DFT results

[HSE06] Pb3CdSnS5 in R3m, +1% uniaxial strain along [0001]: calculated E_gap = 0.72 eV
[PBEsol] monoclinic Gd2O3: cell volume per atom = 14.1 Å³ per atom [lab value: Gd2O3 (Ia-3): volume = 15.70 Å³/atom (diffraction)]
[PBEsol] Li2PtO3 in C2/m, +1.5% uniaxial strain along [100]: cell volume per atom = 9.3 Å³ per atom
[PBEsol] La2CoSn in R3m, +1.6% equibiaxial strain in (11-20) (remark: without LO-TO splitting): highest optical phonon frequency at Γ = 191 cm-1
[HSE06] Ga5P3Sb2 in I-4m2, on the lattice of Al5P3Sb2: calculated E_gap = 1.00 eV
[PBEsol] SrAu2AgGe in Imm2: lowest ω_opt(Γ) (< 0 if imaginary) = 34.54 cm-1
[HSE06] ZrV2C2 in Immm: Debye temperature from elastic constants = 730.1 K
[rSCAN] CaZnRuSi2 in I-4m2: average DOS within approximately ±0.2 eV of the Fermi level = 0.479 states/eV per atom
[r²SCAN+D3(BJ)] Cd6HfO8 in Fm-3m: electron effective mass m* = 0.21 m_e
[r2SCAN] SrBeSbH in P3m1, uniaxial [0001] strain of +3%: lowest ω_opt(Γ) (< 0 if imaginary) = 115.0 cm-1
[LDA] Ba2AuP in Fm-3m: calculated E_gap = 0.52 eV
[HSE06] Mn2PtGe in P4/mmm, -1.2% uniaxial strain along [100] (remark: without LO-TO splitting): highest optical phonon frequency at Γ = 239 cm-1
[HSE06] Cd2MgSeTe2 in Imm2: calculated E_gap = 1.83 eV
[r2SCAN] Ba4P2O in Cmce, +1% biaxial strain in (001), no Poisson relaxation: energy relative to the unstrained structure = 1.808 meV atom⁻¹, mean in-plane normal stress in the tension-positive convention = 0.892 GPa
[PBEsol] Sr2TaNbF14 in Pm, +1.5% biaxial strain in (001), no Poisson relaxation: static dielectric constant = 11.0
[r2SCAN] CdSnGeZnO4 in Pm (remark: without LO-TO splitting): highest optical phonon frequency at Γ = 617 cm-1